Simulation summary

Task: estimate the r²SCAN result for HfNb6C2N5 in Imm2 (at 8 GPa).
Answer: a-axis length 3.126 angstrom, b-axis lattice constant 4.389 angstrom, unit-cell edge length c 22.02 angstrom, mass density 9.127 g/cm3, avg. NN distance r_NN 2.182 angstrom and distance from carbon to the closest atom in its first coordination shell 2.172 angstrom

Q: What does PET-MAD-S 1.6 (machine-learned potential) give for BaRa2In3Si3H3 in R3?
A: The cell volume per atom is 25 Å³/atom.

Task: estimate the PET-OMat-S (machine-learned potential) result for Co3Pt2 intermetallic in P-3m1.
Answer: cell volume per atom 13 Å³/atom

Task: estimate the r²SCAN result for V3Mn4Ga intermetallic in R-3m (in the V3Mn4Si lattice) (remark: doubtful).
Answer: avg. NN distance r_NN 2.433 angstrom and Ga-site bond length averaged over the 14 nearest neighbours 2.631 angstrom

Task: estimate the GGA-PBEsol result for ScNi4Li in F-43m (on the lattice of ScNi4Cu).
Answer: avg. NN distance r_NN 2.471 angstrom and Li-site bond length averaged over the 16 nearest neighbours 2.775 angstrom

Task: estimate the r2SCAN-L result for Pd2MnGa intermetallic in Fm-3m.
Answer: formation energy per atom -0.5 eV/atom
When it is measured, the formation enthalpy is -218 kJ/mol (L21).

Task: estimate the GGA-PBEsol result for CsTlRuH6 (cesium thallium ruthenium hydride) in F-43m.
Answer: formation energy per atom 0.2 eV/atom

Q: What does GGA-PBEsol give for MgCd4Te5 (magnesium cadmium telluride) in R3m?
A: The formation energy per atom is -0.5 eV/atom.

Q: What does r²SCAN give for Ca2HfO4 (calcium hafnium oxide) in I4/mmm?
A: The electron effective mass m* is 0.52 m_0.

Q: What does GW (G₀W₀@PBEsol) give for Mg2ZrTiO6 (magnesium zirconium titanium oxide) in R3 ((11-20) in-plane biaxial strain of +1.2%)?
A: The calculated E_g is 5.6 eV.

Task: estimate the r²SCAN result for BaMgAg2Al in I-4m2.
Answer: cell volume per atom 25 Å³/atom

Q: What does PET-OMat-S (machine-learned potential) give for Sr2AuP (strontium gold phosphide) in R3m (in the Ba2AuP lattice)?
A: The G_H is 6.64 GPa, the Hill-averaged Young's modulus is 17.33 GPa, the elastic constant C11 is 40.29 GPa, the elastic constant C12 is 12.82 GPa, the elastic constant C13 is 1.49 GPa and the elastic constant C33 is 26.83 GPa.

Q: What does HSE give for Ba3CaHf2O8 in P-3m1?
A: The calculated E_g^dir is 5.235 eV.

Q: What does GGA-PBEsol give for Fe3Au5 intermetallic in P2/m (remark: not the ground state)?
A: The mass density is 15.58 g/cm3, the avg. NN distance r_NN is 2.665 angstrom, the a-axis length is 5.400 angstrom, the b-axis lattice constant is 4.307 angstrom, the unit-cell edge length c is 10.89 angstrom and the lattice angle β of the conventional cell is 104.1 deg.

Task: estimate the GFN1-xTB (tight binding) result for Si2GeC3 in Cm ((100) in-plane biaxial strain of -1.6%).
Answer: hole effective mass (harmonic mean over directions) 0.985 m_0

Q: What does r²SCAN give for HfAgSi2 (hafnium silver silicide) in P4/nmm?
A: The calculated E_g is 0.0 eV.

Task: estimate the r²SCAN result for SrCu2SbF8 in P-1.
Answer: formation energy per atom -2.5 eV/atom

Q: What does vdW-DF2 give for NiPd3InBi intermetallic in P3m1?
A: The electronic density of states near the Fermi level (within about 0.2 eV) is 0.557 states/eV per atom.

Q: What does HSE give for MnFe5Ga6 intermetallic in Immm (remark: not the ground state)?
A: The magnetization M is 1.3 μB per atom.

Task: estimate the GGA-PBEsol result for Nb2Al in I4/mmm.
Answer: Debye temperature Θ_D from the average sound velocity 369.3 K

Task: estimate the GGA-PBEsol result for Y2NiPdSn intermetallic in Imm2.
Answer: cell volume per atom 20 Å³/atom

Q: What does PET-OMat-S (machine-learned potential) give for CsTlLi2Br4 (cesium thallium lithium bromide) in I-42m?
A: The formation energy per atom is -1.5 eV/atom.

Task: estimate the r²SCAN result for Al3P2Sb in Immm.
Answer: cell volume per atom 19 Å³/atom

Task: estimate the rVV10 result for C8H5ClN4 in P-1 (remark: doubtful: the cell isn't fully relaxed).
Answer: cell volume per atom 11 Å³/atom
In the lab, it shows a volume of 11.48 Å³/atom (187 K, diffraction).